Calculated properties

AM05 predicts that Co$_{6}$PtNi$_{2}$ [P$\bar{3}$m1] has a computed band gap of 0.0 eV. PBEsol predicts that RuSn2 [I4/mcm] (-2.4% uniaxial strain along [100], other dimensions held) has a computed band gap of 0.0 eV. GW (G0W0@PBE) predicts that rutile germanium dioxide (under uniaxial strain of +1% in the [100] direction) has a computed band gap of 3.6 eV. Experiment gives unstrained GeO2 (rutile, P42/mnm) a band gap of 4.6 eV (single crystal, spectroscopic ellipsometry). r²SCAN+rVV10 predicts that Ti5Pt4Au [P4/mmm] has a computed band gap of 0.0 eV.